Simulation summary

1. hexagonal V4AuAlSi2 [P-6m2, No. 187]: HSE06 hybrid DFT atomic volume 15.1 Å^3/atom
2. triclinic CF5NS2 [P-1, No. 2], P = 1.5 GPa: PET-OMAD-S+D3(BJ) (machine-learned potential) atomic volume 13.4 Å^3/atom; vs expt.: CF5NS2 (P-1) at ambient pressure: volume = 15.72 Å³/atom (diffraction)
3. GaIn4P2As3 [R3m]: r2SCAN meta-GGA atomic volume 26.2 Å^3/atom
4. Li14P2N6O3 [P-3], -2.4% biaxial strain in the (0001) plane: DFT (PBEsol) atomic volume 8.5 Å^3/atom
5. SrCaBeP2 [Cmc21]: r2SCAN meta-GGA atomic volume 22.0 Å^3/atom
6. rhombohedral CaIn2SrCl6 [R3, No. 146]: r2SCAN meta-GGA atomic volume 32.0 Å^3/atom
7. orthorhombic Mg4Sn3 [Immm, No. 71]: HSE06 hybrid DFT atomic volume 23.4 Å^3/atom
8. trigonal RaSb2O6 [P-31m, No. 162]: PET-MAD-S 1.6 (machine-learned potential) atomic volume 16.5 Å^3/atom
9. LaRuSbO6 [P312]: optPBE-vdW atomic volume 14.2 Å^3/atom
10. rhombohedral RuNi3Ti3Al [R3m, No. 160]: SevenNet-0 (machine-learned potential) atomic volume 13.6 Å^3/atom
11. hexagonal titanium diselenide [P63mc, No. 186]: r2SCAN+D3(BJ) atomic volume 22.2 Å^3/atom; vs expt.: TiSe2 (P-3m1): volume = 21.60 Å³/atom (diffraction)
12. tetragonal VFe [P4/mmm, No. 123]: r2SCAN meta-GGA (remark: doubtful) atomic volume 12.4 Å^3/atom; vs expt.: VFe (Pm-3m): volume = 12.32 Å³/atom (diffraction)